Computed values

HSE run on Ta4V5 [I4/mmm] finished: near-Fermi-level density of states (DOS, window half-width ≈ 0.2 eV) = 1.205 states/eV per atom
r²SCAN run on AsBa2BiCu2 [P-6m2], at 1.5 GPa finished: ΔV/V_0 = -2.843 %
GGA-PBEsol run on Ga4HgInSe8 [P-42m], -1% biaxial strain in the (001) plane (remark: doubtful: the average over energy may be far from the value at the Fermi level itself, and can even change the other way) finished: near-Fermi-level density of states (DOS, window half-width ≈ 0.4 eV) = 0.278 states/eV per atom
PET-MAD-S 1.6 (machine-learned potential) run on BeMgSe5Zn3 [Imm2] (remark: without LO-TO splitting) finished: top zone-centre optical mode = 502 1/cm
WC run on CuIr2Zr3 [P4/mmm] finished: near-Fermi-level density of states (DOS, window half-width ≈ 0.2 eV) = 0.704 states/eV per atom
GGA-PBEsol run on CrP8Ti [C2] finished: net magnetization = 0.03 μB per atom
rev-vdW-DF2 run on S5SnTeV2 [P3m1], +1.5% biaxial strain in the (0001) plane, other dimensions held finished: near-Fermi-level density of states (DOS, window half-width ≈ 0.2 eV) = 0.513 states/eV per atom, degree of spin polarisation around E_F = -55.79 %, maximum atom-resolved spin moment = 0.720 Bohr magnetons, E_strain = 5.086 meV per atom, mean in-plane stress σ_∥ (positive = tensile) = 2.735 GPa
GGA-PBEsol run on CuIr4Pt3 [Fmm2] finished: atomic volume = 14.2 A^3/atom
CHGNet 0.3.0 (machine-learned potential) run on chalcopyrite CuInTe2, -1% biaxial strain in the (001) plane finished: atomic volume = 31.1 A^3/atom; vs lab value: unstrained CuInTe2 (I-42d): volume 29.33 Å³/atom (diffraction)
vdW-DF-cx run on Co4CuNi2Pt [P4mm] finished: calculated energy band gap = 0.00 eV
HSE run on L12 Pd3Ti [Pm-3m], -2.4% uniaxial strain along [111] finished: calculated energy band gap = 0.00 eV
HSE run on Sr2CoGe [R3m], +2% uniaxial strain along [0001] finished: atomic volume = 31.2 A^3/atom